Computed values

Sc5InN6 (P-3m1)
functional: DFT (PBE)
mh* (harmonic average over directions): 0.389 m_e

Sr2TiNbO6 (P4/mmm)
functional: vdW-DF-cx
density of states within about 0.2 eV of the Fermi energy: 0.209 states/eV per atom

1T-HfSe2 (P-3m1), at 4 GPa
functional: PBE+D3(BJ)
remark: without LO-TO splitting
maximum zone-center phonon frequency (no LO-TO splitting): 233 1/cm

BiTaS4 (Cmmm)
functional: MACE-MPA-0 (machine-learned potential)
remark: without LO-TO splitting
maximum zone-center phonon frequency (no LO-TO splitting): 363 1/cm

BPO4 (I222), -1.5% axial strain in the [100] direction
functional: PBE+D3(BJ)
V/N: 11.6 Å^3/atom
expt.: unstrained BPO4 (P3121): volume = 9.48 Å³/atom (diffraction)

SnHg3Se3Te (P4mm)
functional: rev-vdW-DF2
formation energy per atom: -0.16 eV/atom

In3P2As (I-4m2)
functional: DFT (r2SCAN)
mh* (harmonic average over directions): 0.120 m_e

HfO2 (P42/nmc), +3% biaxial strain in the (110) plane
functional: DFT (PBE)
remark: without LO-TO splitting
maximum zone-center phonon frequency (no LO-TO splitting): 637 1/cm
expt.: unstrained HfO2 (monoclinic, P21/c): highest zone-centre phonon = 774 cm⁻¹ (highest Raman-active mode, Raman spectroscopy)

face-centered cubic Rh, 12 GPa
functional: DFT (PBE)
density of states within about 0.2 eV of the Fermi energy: 1.102 states/eV per atom
mean Fermi velocity ⟨vF⟩: 7.115 10⁵ m/s

Cr2Te3 (R-3)
functional: DFT (r2SCAN)
remark: doubtful
density of states within about 0.2 eV of the Fermi energy: 0.193 states/eV per atom
spin polarization near the Fermi level: 57.02 %

B2NP (P3m1), +3% uniaxial strain along [0001], other dimensions held
functional: DFT (PBEsol)
remark: without LO-TO splitting
maximum zone-center phonon frequency (no LO-TO splitting): 891 1/cm

diamond-cubic Ge
functional: DFT (PBEsol)
density of states within about 0.2 eV of the Fermi energy: 0.018 states/eV per atom
modulus of rigidity (Hill average): 47.92 GPa
Hill-averaged Young's modulus: 116.2 GPa
elastic stiffness constant C11: 114.5 GPa
elastic stiffness constant C12: 43.82 GPa
elastic stiffness constant C44: 58.77 GPa
expt.: shear modulus = 56.4 GPa (isotropic-solid value), Young's modulus = 131.6 GPa (isotropic aggregate from single-crystal elastic constants), C11 = 129 GPa (diamond), C12 = 49.23 GPa, C44 = 67.7 GPa (diamond structure, 298 K)

Zn2InAl3O8 (R-3m)
functional: PBE+D3(BJ)
remark: doubtful: it includes the strain energy of another functional's geometry
formation energy per atom: -2.34 eV/atom

ordered Si0.5Ge0.5 (Ama2), under +4.5% shear between [001] and [010]
functional: rSCAN
strain-induced change in total energy: 10.21 meV per atom
stress in shear: 3.392 GPa

cubic Mg2Sn, 0.5 GPa
functional: MACE-MPA-0 (machine-learned potential)
remark: without LO-TO splitting
maximum zone-center phonon frequency (no LO-TO splitting): 202 1/cm
expt.: Mg2Sn (antifluorite, Fm-3m) at ambient pressure: highest zone-centre phonon = 221 cm⁻¹ (ceramic, 300 K, Raman spectroscopy)

In2GaPAs2 (P3m1)
functional: SevenNet-l3i5 (machine-learned potential)
lowest zone-centre optic mode frequency (negative when imaginary): 52.91 1/cm

TaNbO4 (Cmmm)
functional: DFT (r2SCAN)
density of states within about 0.2 eV of the Fermi energy: 0.471 states/eV per atom

BiSbS3 (C2), (001) plane strained biaxially by +1%
functional: HSE06@PBE
computed Eg^dir: 1.856 eV

SrCaRu2O6 (P4/mmm)
functional: PBEsol+U
computed electronic band gap: 0.00 eV

Ta2NbN3 (Cm), (001) plane strained biaxially by -0.8%
functional: DFT (LDA)
V/N: 10.3 Å^3/atom

ZnSeO3 (Pbca), uniaxial strain ∥ [100]: +2.25%, transverse dimensions constant
functional: DFT (PBEsol)
mean NN distance: 1.779 Å
d_min(Se–first shell): 1.715 Å
longest Se bond length in the first coordination shell: 1.754 Å

In2Ga5AlN8 (P3m1), -0.8% biaxial strain in the (0001) plane
functional: DFT (PBE)
me*: 0.13 m_e

CuAl3 (I4/mmm)
functional: MACE-MPA-0 (machine-learned potential)
V/N: 15.1 Å^3/atom

MnSe (Fm-3m)
functional: DFT (PBE)
net magnetic moment μ: 2.32 μB/atom

PbSnSb2 (P-6m2)
functional: WC
density of states within about 0.2 eV of the Fermi energy: 0.236 states/eV per atom
mean Fermi velocity ⟨vF⟩: 6.942 10⁵ m/s

HfTi3Si4 (Pm), +1.5% biaxial strain in the (001) plane
functional: DFT (PBE)
V/N: 15.8 Å^3/atom

ordered SrBr0.5I1.5 (P3m1)
functional: HSE06@PBE
computed electronic band gap: 4.81 eV

ScNbO4 (P-4m2)
functional: GW (G₀W₀@PBE)
computed electronic band gap: 2.95 eV
expt.: ScNbO4 (monoclinic wolframite-type, P2/c): band gap = 4.8 eV (powder, UV-vis diffuse reflectance)

ordered Mg0.5Zn0.5O (P3m1), P3m1 ordered phase, 38% dissimilar pairs
functional: DFT (PBE)
V/N: 12.3 Å^3/atom

ordered In1.5Al0.5O3 (R3), R3 ordered phase, 50% dissimilar pairs
functional: DFT (PBE)
V/N: 12.0 Å^3/atom

LiPS3 (C2/m), +2% axial strain in the [010] direction
functional: SevenNet-l3i5+D3(BJ) (machine-learned potential)
V/N: 19.7 Å^3/atom
expt.: unstrained LiPS3 (C2/m): volume = 20.67 Å³/atom (diffraction)

Lu2ScGa9 (P-3m1)
functional: RPBE
density of states within about 0.4 eV of the Fermi energy: 0.378 states/eV per atom